Computed values

L10 AuCu [P4/mmm], +2% axial strain in the [110] direction | r2SCAN (remark: without LO-TO splitting) | highest zone-center phonon 193 cm⁻¹
LaZnSi [Imma] | rev-vdW-DF2 (remark: doubtful: it includes the strain energy of another functional's geometry) | formation energy -0.6 eV per atom
SnGe<sub>2</sub> [P-3m1], (0001) in-plane biaxial strain of -1% | HSE12 | volume 26 Å³ per atom
Ni<sub>2</sub>Cu<sub>2</sub>Al [I4/mmm] | r2SCAN | volume 11 Å³ per atom
CrWMo<sub>2</sub>Pt<sub>8</sub> [I4/mmm] | MACE-MPA-0 (machine-learned potential) | bulk modulus 247 GPa
Na2Li4PSb [Pmm2] | PBEsol (remark: doubtful) | static dielectric constant 14
SnWMoS<sub>6</sub> [Cm], +2% uniaxial deformation along [010], cell otherwise fixed | DD-PBE0 | computed smallest direct gap 0.776 eV
CSi2Ge3 [Imm2] | PBEsol | volume 18 Å³ per atom
AuI [Cmme] | optB88-vdW | volume 33 Å³ per atom; vs measured: AuI (P42/ncm): volume 32.48 Å³/atom (diffraction)
V<sub>3</sub>N<sub>2</sub> [R-3c] | HISS+SOC | volume 9 Å³ per atom
Mg2ScZrAu2Cu2 [P-4m2], on the lattice of Mg2ScZrAu2Ag2 | r2SCAN | mean distance to the nearest neighbour 2.874 Å | mean distance from the Cu site to its 8 nearest neighbours 2.895 Å
Ga2Al2N3As [Cm] | PBEsol | volume 14 Å³ per atom
V<sub>4</sub>WRu [Cmmm] | r2SCAN | density of states within about 0.2 eV of the Fermi level 0.483 states/eV per atom
LiBeP [P4/nmm], -0.75% uniaxial strain along [001] | LDA (VWN) | electron effective mass 0.32 electron masses
CoNiAl2 [P4/mmm] | OFR2 | formation energy -0.6 eV per atom
Mn<sub>2</sub>FeGa [F-43m] | PBEsol (remark: doubtful) | magnetic moment 0.3 μB per atom; vs measured: Mn2FeGa (tetragonal Heusler (D0_22-type), I4/mmm): saturation moment per atom 0.1775 μB (5 K, magnetometry)
GaAl<sub>3</sub>N<sub>4</sub> [Cm] | PBEsol | bulk modulus 199 GPa
Na<sub>3</sub>Li<sub>2</sub>I<sub>5</sub> [Imm2] | MACE-MPA-0 (machine-learned potential) | volume 35 Å³ per atom
ZrMoSe<sub>4</sub> [P-6m2], keeping the TiMoSe<sub>4</sub> lattice | LDA (remark: without LO-TO splitting) | highest zone-center phonon 337 cm⁻¹
Sc2Cl2IBr3 [P1] | rVV10 | volume 31 Å³ per atom
WRh<sub>5</sub>Al<sub>4</sub> [P4/mmm] | HSE06 | computed band gap 0.0 eV
Ga<sub>2</sub>ZnGeO<sub>6</sub> [R3] | SevenNet-0 (machine-learned potential) | bulk modulus 184 GPa
SrPt<sub>2</sub>GaAl [I-4m2] | HSE03 | computed band gap 0.0 eV
Ti<sub>2</sub>Ta<sub>4</sub>N<sub>3</sub> [Cm] | r2SCAN | electron-phonon coupling constant λ 0.288 | electrons' mean free path at 300 K 7.403 nm